cobalt zirconium tantalum telluride (Co2ZrTa2Te4) [P-3m1] by r²SCAN+rVV10 -> net magnetization 0.0 μ_B/atom
KHAs2O6 [C2] by HSE06 -> net magnetization 0.0 μ_B/atom
hafnium manganese phosphide (HfMnP) [P-62m] by PBEsol -> net magnetization 0.1 μ_B/atom [observed: HfMnP (orthorhombic TiNiSi-type, Pnma): saturation moment per atom 0.6667 μB (2 K, magnetometry)]
Ni4Al4GeSi [P3m1] by r²SCAN -> net magnetization 0.0 μ_B/atom
Ba2NiTcO6 [R-3m] by r²SCAN+U (remark: the magnetic order is undecided) -> net magnetization 0.3 μ_B/atom
BaO [Cmcm] by r²SCAN -> net magnetization 0.0 μ_B/atom
lanthanum platinum boride (LaPt4B) [P6/mmm] by PBE -> net magnetization 0.0 μ_B/atom
yttrium titanium selenide (YTi3Se) [P4/nmm] by optB86b-vdW -> net magnetization 0.0 μ_B/atom